KNbO3 (P4mm), -0.75% uniaxial strain along [110] by r2SCAN+D3(BJ)-ATM (remark: without LO-TO splitting) → highest optical phonon frequency at Γ 618 cm^-1 [observed: unstrained KNbO3 (orthorhombic perovskite, Amm2): highest zone-centre phonon = 600 cm⁻¹ (ceramic, 300 K, Raman)]
HgZn3Se2Te2 (Pmm2), +1.5% uniaxial strain along [100], other dimensions held by PET-MAD-S 1.6+D3(BJ) (machine-learned potential) (remark: without LO-TO splitting) → highest optical phonon frequency at Γ 211 cm^-1
anatase (titanium(IV) oxide), under 4 GPa by GGA-PBEsol (remark: without LO-TO splitting) → highest optical phonon frequency at Γ 636 cm^-1 [observed: TiO2 (anatase, I41/amd) at ambient pressure: highest zone-centre phonon = 639 cm⁻¹ (powder, Raman)]
tetragonal ordered In0.5Ga0.5N (P-4m2), (001) biaxial strain, ε = +1% by PET-OMAD-S (machine-learned potential) (remark: without LO-TO splitting) → highest optical phonon frequency at Γ 598 cm^-1
wurtzite mercury(II) sulfide (P63mc), with the lattice vectors of CdS by GGA-PBE (remark: without LO-TO splitting) → highest optical phonon frequency at Γ 285 cm^-1 [observed: unstrained HgS (cinnabar, P3121): highest zone-centre phonon = 347.6 cm⁻¹ (powder, Raman spectroscopy)]
rhombohedral ordered In0.5Al1.5O3 (R3) by MACE-MPA-0 (machine-learned potential) (remark: without LO-TO splitting) → highest optical phonon frequency at Γ 692 cm^-1
CdCl6Ti, nanosheet, ε_biax = +2.4% in plane by GGA-PBEsol (remark: without LO-TO splitting) → highest optical phonon frequency at Γ 367 cm^-1
rhombohedral Cl6Cs2GaLi (R-3m) by MACE-MPA-0 (machine-learned potential) (remark: without LO-TO splitting) → highest optical phonon frequency at Γ 296 cm^-1
hexagonal AgO2Y (P63/mmc), (0001) biaxial strain, ε = +3.6% by GGA-PBE (remark: without LO-TO splitting) → highest optical phonon frequency at Γ 611 cm^-1
rhombohedral As3BiMg6 (R-3m) by PET-OMat-S (machine-learned potential) (remark: without LO-TO splitting) → highest optical phonon frequency at Γ 316 cm^-1
wurtzite AlAs (P63mc), +1.5% uniaxial strain along [1-100] by GGA-PBE (remark: without LO-TO splitting) → highest optical phonon frequency at Γ 348 cm^-1 [observed: unstrained AlAs (zinc blende, F-43m): highest zone-centre phonon = 363 cm⁻¹ (Raman)]
cubic ordered BaZr0.5Ti0.5O3 (Fm-3m), uniaxial strain ε = +0.5% along [110] by GGA-PBEsol (remark: without LO-TO splitting) → highest optical phonon frequency at Γ 776 cm^-1
rhombohedral strontium nitride chloride (R-3m), -4.5% biaxial (0001) strain at constant perpendicular cell length by GGA-PBE (remark: without LO-TO splitting) → highest optical phonon frequency at Γ 425 cm^-1
tetragonal ordered CdS0.5Te0.5 (P-4m2) by GGA-PBE (remark: without LO-TO splitting) → highest optical phonon frequency at Γ 219 cm^-1
niobium(IV) selenide, nanosheet, ε_biax = +2.4% in plane by DFT-LDA (remark: without LO-TO splitting) → highest optical phonon frequency at Γ 279 cm^-1
CsCl-type CsBr (Pm-3m) by GGA-PBEsol (remark: without LO-TO splitting) → highest optical phonon frequency at Γ 69 cm^-1 [observed: highest zone-centre phonon = 76.39 cm⁻¹ (measured phonon dispersion)]